DFT results

Within PET-OMAD-S (machine-learned potential), tetragonal ScGeSb (P4/nmm, No. 129) is found to have a volume of 21 A^3/atom.
Within PET-OMat-S (machine-learned potential), La2Pt2SbP (P3m1) is found to have a volume of 24 A^3/atom.
Mg4SeO3 (Pm-3m) was studied in vdW-DF2, where its volume equals 13 A^3/atom.
Ga3AlP2NAs (Pm) was studied in r2SCAN, where its volume equals 18 A^3/atom.
Within PBEsol, trigonal TiPt<sub>3</sub>Si<sub>6</sub> (P3m1, No. 156) is found to have a volume of 16 A^3/atom.
Within PBEsol, orthorhombic Ir<sub>3</sub>Pd<sub>5</sub> (Cmmm, No. 65) is found to have a volume of 14 A^3/atom.
orthorhombic V<sub>3</sub>Al (Cmmm, No. 65) was studied in r2SCAN, where its volume equals 14 A^3/atom.
trigonal NbCoTe<sub>2</sub> (P3m1, No. 156) was studied in LDA, where its volume equals 22 A^3/atom. Experiment gives NbCoTe2 (Cmce) a volume of 22.05 Å³/atom (diffraction).